Simulation summary

| Compound | Space group | Case | experiment | Theory | Remark | Result |
|---|---|---|---|---|---|---|
| ordered Hf0.25Zr0.5Ti0.25O2 | Pm, monoclinic | Si_Ti defect, on 1 of 4 sublattice sites | - | vdW-DF-C09 | doubtful: it includes the strain energy of another functional's geometry | energy of substitution 2.76 eV |
| Hf3Si3P8 | C2, monoclinic | Hf_Si⁰ defect (6-fold site), supercell size: 28 atoms, reference: pure elements | - | PBEsol | - | defect formation enthalpy ΔHf -1.72 eV |
| bcc Mo | - | (001) face, thickness t = 6.3 Å | Mo (Im-3m): mean surface energy = 3 J/m² | LDA | doubtful: it includes the strain energy of another functional's geometry | γ_surf 3.62 J m-2 |
| ordered Mg0.75Zn0.25S0.75Se0.25 | Pmm2, orthorhombic | - | - | r2SCAN | - | ΔEf -1.42 eV per atom |
| CuAl7 | C2/m | Cd substituting for Al (site 1 of 4), 1 in 21 | - | PBEsol | - | unit-cell parameter a 12.05 angstrom; unit-cell edge length b 2.844 angstrom; lattice parameter c 9.330 angstrom; average nearest-neighbor distance at the 12-coordinate dopant site 2.855 angstrom; change in cell volume per atom 1.622 % |
| In3GaSb2N2 | Pm | - | - | PBEsol | - | ΔEf 0.09 eV per atom |
| 3R-MoTe2 | - | free-standing 2D crystal, 3 layers thick | MoTe2 (P63/mmc): electron affinity = 4.14 eV (film, 5.6 nm, UPS valence edge combined with the Tauc gap) | LDA | doubtful | conduction band minimum below the vacuum level 4.15 eV |
| zirconium platinum silicide ZrPtSi | Pnma, orthorhombic | (001) face, thickness t = 15.1 Å | - | rev-vdW-DF2 | doubtful: it includes the strain energy of another functional's geometry | γ_surf 2.59 J m-2 |